Ba8PtSi2O14 in C2/m / DFT-r2SCAN / mean Bader basin volume (Ba) 23.6 Å³ / mean Bader basin volume (Pt) 12.6 Å³ / mean Bader basin volume (Si) 2.8 Å³ / mean Bader basin volume (O) 15.3 Å³
Ba₂UCmO₆ in Fm-3m / r²SCAN+U (remark: One compound that might be among its lowest competing phases, Ba17U11O42 (from the Materials Project, space group P-1, with 70 atoms in its primitive cell), went uncalculated, so the energy above the hull may be too low) / energy above hull 0.0 meV/atom
BaMg₂PdZn in P4/mmm / DFT-r2SCAN / field gradient Vzz (Ba) -0.38 ×10²¹ V/m² / field gradient's asymmetry (Ba) 0.00 / quadrupole coupling size (Ba) 2.17 MHz / highest NQR line (Ba) 1.08 MHz / field gradient Vzz (Mg) -3.47 ×10²¹ V/m² / field gradient's asymmetry (Mg) 0.23
La₇TcBr₁₂ in R-3 / r²SCAN+rVV10 / electron mass (in the ab plane) 26 m_e / electron mass (along c) 0.22 m_e
Ca8Cu2Al in C2/m / DFT-r2SCAN / states at the Fermi level 0.60 per eV per atom
Pt₅TlAs in P4/mmm / DFT-r2SCAN / plasma frequency 2.92 eV / rms Fermi velocity 5.69 ×10⁵ m/s / resistivity times mean free path 37.8 ×10⁻¹⁶ Ω m² / lowest plasma frequency 2.76 eV / highest plasma frequency 3.23 eV / resistivity times mean free path along best axis 30.0 ×10⁻¹⁶ Ω m²
Ba₂La₃Cu₂CmO₁₀ in Amm2 / r²SCAN+U / mean Bader basin volume (Ba) 23.4 Å³ / mean Bader basin volume (La) 17.2 Å³ / mean Bader basin volume (Cu) 11.8 Å³ / mean Bader basin volume (Cm) 16.3 Å³ / mean Bader basin volume (O) 13.2 Å³
IrZnGa₄ in I4/mcm / DFT-r2SCAN / absorption of a small sphere in water (400 to 700 nm) 15 μm²/μm³ / absorption of a small sphere in water (700 to 1350 nm) 5.3 μm²/μm³
chalcopyrite CuGaTe2 in I-42d / DFT-HSE06 / calculated least direct gap 1.39 eV / calculated band gap with spin-orbit coupling 1.14 eV / calculated least direct gap with spin-orbit coupling 1.14 eV [experiment: band gap 1.23 eV (chalcopyrite), band gap 1.18 eV (chalcopyrite)]
TlCaVCl₆ in P312 / r²SCAN+U+rVV10 / site moments (V) 1.76 μB
La₈InGa₂ in Immm / DFT-r2SCAN / resistivity times mean free path along worst axis 25.9 ×10⁻¹⁶ Ω m²
Sc₁₀Ge₆C in P-31m / DFT-r2SCAN / plasma frequency 1.85 eV / rms Fermi velocity 2.14 ×10⁵ m/s / resistivity times mean free path 34.0 ×10⁻¹⁶ Ω m² / lowest plasma frequency 1.64 eV / highest plasma frequency 2.21 eV / resistivity times mean free path along best axis 23.0 ×10⁻¹⁶ Ω m²
Ag₄Bi₃GeTe₈ in R-3m / r²SCAN+rVV10 / field gradient Vzz (Bi) 2.20 ×10²¹ V/m² / field gradient's asymmetry (Bi) 0.18 / quadrupole coupling size (Bi) 22.4 MHz / highest NQR line (Bi) 3.73 MHz / field gradient Vzz (Ge) -0.42 ×10²¹ V/m² / field gradient's asymmetry (Ge) 0.00
CsClO4 in Pnma / DFT-r2SCAN / mean Bader charge (Cs) 0.94 e / mean Bader charge (Cl) 3.32 e / mean Bader charge (O) -1.07 e
CaMgIr₂Ga₂ in P-3m1 / DFT-r2SCAN / mean Bader basin volume (Ca) 14.1 Å³ / mean Bader basin volume (Mg) 5.2 Å³ / mean Bader basin volume (Ir) 28.1 Å³ / mean Bader basin volume (Ga) 17.1 Å³
AgCuF3 in P4/mmm / r²SCAN+U / calculated least direct gap 1.93 eV
NiP₂TeO₈ in P-1 / r²SCAN+U / elastic constant (C44) 20.3 GPa / elastic constant (C55) 36.3 GPa / elastic constant (C66) 16.7 GPa / elastic constant (C14) -3.8 GPa / elastic constant (C15) 7.6 GPa / elastic constant (C16) 8.3 GPa
MnFe₂Ru in I4/mmm / DFT-r2SCAN / volume 12.8 Å³ per atom
Sc₆CuGa₅ in Cmmm / DFT-r2SCAN / calculated band gap 0.00 eV
MgGa₂TeSe₆ in C2/c / r²SCAN+rVV10 / distance to the next valence band 0.06 eV
Y₂Pt₆CuB in R-3m / DFT-r2SCAN / field gradient Vzz (Y) 3.78 ×10²¹ V/m² / field gradient's asymmetry (Y) 0.00 / field gradient Vzz (Cu) -6.44 ×10²¹ V/m² / field gradient's asymmetry (Cu) 0.00 / quadrupole coupling size (Cu) 34.3 MHz / highest NQR line (Cu) 17.1 MHz
YRuZn₄ in F-43m / DFT-r2SCAN / magnetisation 0.041 T / spin polarisation at Fermi level 1 %
BaNi₆B₄ in P-3m1 / DFT-r2SCAN / absorption of a small sphere in water (400 to 700 nm) 20 μm²/μm³ / absorption of a small sphere in water (700 to 1350 nm) 7.0 μm²/μm³
Tb₂O₂(CO₃) in Cmcm / DFT-r2SCAN / mean electron effective mass 1.10 electron masses
CuPdO2 in Pmmm / r²SCAN+U / quadrupole coupling size (O) 1.38 MHz / highest NQR line (O) 0.415 MHz
LaMg₉Pd₃ in C2/m / DFT-r2SCAN (remark: metallic, and in good metals electrons carry most of the heat) / bulk over shear modulus 2.38 / longitudinal sound speed 4.69 km/s / transverse sound speed 2.44 km/s / mean sound speed 2.73 km/s / Debye temperature 297 K / minimum lattice thermal conductivity 0.71 W/(m K)
GeO2 in Pbcn / DFT-r2SCAN / mean Bader basin volume (Ge) 6.0 Å³ / mean Bader basin volume (O) 10.9 Å³
Ag₂BiCl₅ in C2/c / r²SCAN+rVV10 shifted to the HSE06 gap / onset of direct absorption at 1 per μm 3.35 eV / calculated onset above band gap 0.13 eV / onset of direct absorption at 10 per μm 3.93 eV / direct absorption at 589 nm 0.00 per μm / efficiency of an ideal solar cell 0.5 μm thick by direct absorption 1.9 %
Ba₂BiSnS₅ in Cmc2₁ / r²SCAN+rVV10 / mean Bader charge (Ba) 1.51 e / mean Bader charge (Bi) 1.26 e / mean Bader charge (Sn) 1.27 e / mean Bader charge (S) -1.11 e
BaZn2SnCl8 in P-3 / r²SCAN+rVV10 / field gradient Vzz (Ba) -1.73 ×10²¹ V/m² / field gradient's asymmetry (Ba) 0.00 / quadrupole coupling size (Ba) 9.84 MHz / highest NQR line (Ba) 4.92 MHz / field gradient Vzz (Zn) 0.13 ×10²¹ V/m² / field gradient's asymmetry (Zn) 0.00
KOH·4H2O in P21/c / r²SCAN+rVV10 / electron mass (along c) 0.52 m_e / electron mass (along b) 0.52 m_e / electron mass (normal to the bc plane) 0.53 m_e
YIrZn₄ in F-43m / r²SCAN shifted to the HSE06 gap / direct absorption at 589 nm 42 per μm / efficiency of an ideal solar cell 0.5 μm thick by direct absorption 23.8 %